[DFT-PBE] B2 RuZr: atomic volume = 17.5 Å³/atom; vs observed: volume = 17.21 Å³/atom (diffraction)
[DFT-r2SCAN] 3R-AgInO2: atomic volume = 14.8 Å³/atom; vs observed: volume = 14.63 Å³/atom (diffraction)
[DFT-HSE06] CsDyTe3Zn (Cmcm, #63): atomic volume = 37.1 Å³/atom; vs observed: volume = 35.46 Å³/atom (153 K, diffraction)
[PET-OMATPES (a learned potential that was trained on r²SCAN), at its own relaxed structure and not DFT's] GaHfPd2 (Fm-3m, #225): atomic volume = 16.2 Å³/atom
[SCAN] OsO4 (C2/c): atomic volume = 15.7 Å³/atom; vs observed: OsO4 (C2): volume = 16.43 Å³/atom (diffraction)
[revPBE+D3] gurimite (Ba3O8V2): atomic volume = 16.0 Å³/atom; vs observed: volume = 15.70 Å³/atom (diffraction)
[r²SCAN+D3] rutile O2Ti (P4_2/mnm, #136): atomic volume = 10.3 Å³/atom; vs observed: volume = 10.40 Å³/atom (diffraction)
[B3LYP] β-CdP2 (P4_32_12, #96): atomic volume = 24.5 Å³/atom; vs observed: volume = 23.04 Å³/atom (diffraction)
[vdW-DF-cx] Ni3S4 (Fd-3m): atomic volume = 14.6 Å³/atom; vs observed: volume = 15.10 Å³/atom (diffraction)
[DFT-r2SCAN] orthorhombic InO4V: atomic volume = 13.6 Å³/atom; vs observed: volume = 13.53 Å³/atom (diffraction)
[rVV10] Heusler AlNbNi2: atomic volume = 13.7 Å³/atom
[rVV10] Ba3S7Zr2 (P4_2/mnm, #136): atomic volume = 27.2 Å³/atom; vs observed: volume = 26.32 Å³/atom (153 K, diffraction)
[DFT-r2SCAN] B10Ba2O17 (P-1, #2): atomic volume = 10.8 Å³/atom; vs observed: volume = 10.64 Å³/atom (296 K, diffraction)
[vdW-DF2] γ-Ni31Si12: atomic volume = 11.9 Å³/atom; vs observed: volume = 11.01 Å³/atom (diffraction)
[PET-OMat (a learned potential that was trained on PBE), at its own relaxed structure and not DFT's] rock-salt HNa: atomic volume = 14.1 Å³/atom; vs observed: volume = 14.53 Å³/atom (diffraction)
[revPBE] double perovskite O6Sr2TaY: atomic volume = 14.7 Å³/atom; vs observed: volume = 14.04 Å³/atom (293 K, diffraction)
[DFT-r2SCAN] rhombohedral Bi2Te3 (R-3m, #166): atomic volume = 36.5 Å³/atom; vs observed: volume = 33.87 Å³/atom (diffraction)
[rev-vdW-DF2] SiP2O7 (Pa-3): atomic volume = 11.3 Å³/atom; vs observed: SiP2O7 (P21/c): volume = 11.01 Å³/atom (diffraction)
[rev-vdW-DF2] AlB2-type B2Mn: atomic volume = 7.6 Å³/atom; vs observed: volume = 7.92 Å³/atom (diffraction)
[PET-OMATPES (a learned potential that was trained on r²SCAN), at its own relaxed structure and not DFT's] CeRh3 (Pm-3m, #221): atomic volume = 16.4 Å³/atom; vs observed: volume = 16.28 Å³/atom (diffraction)
[vdW-DF-cx] CsYCdSe3 (Cmcm): atomic volume = 30.5 Å³/atom; vs observed: volume = 30.91 Å³/atom (153 K, diffraction)
[revPBE] Rb2TeI6 (Fm-3m): atomic volume = 53.3 Å³/atom
[DFT-PBE] karelianite (O3V2): atomic volume = 9.9 Å³/atom; vs observed: volume = 9.88 Å³/atom (diffraction)
[optB88-vdW] CoGa2O4 (Imma, #74): atomic volume = 10.5 Å³/atom